Benchmark for α-KNH2

Density. Calculations give 1.63 g/cm³ with DFT (PBE). Measurements give 1.64 g/cm³ (298 K) and 1.62 g/cm³.

Formation energy. Calculations give -0.527 eV/atom with MACE-MPA-0+D3(BJ) (machine-learned potential), -0.354 eV/atom with DFT (PBE) and -0.417 eV/atom with DFT (r2SCAN). In the lab it is -28.3 kcal/mol, or -0.307 eV/atom (formation enthalpy, 298 K).

Volume. Calculations give 13.11 Å³/atom with MACE-MPA-0+D3(BJ) (machine-learned potential), 13.96 Å³/atom with DFT (PBE) and 13.08 Å³/atom with DFT (r2SCAN). Measurements give 13.86 Å³/atom (diffraction).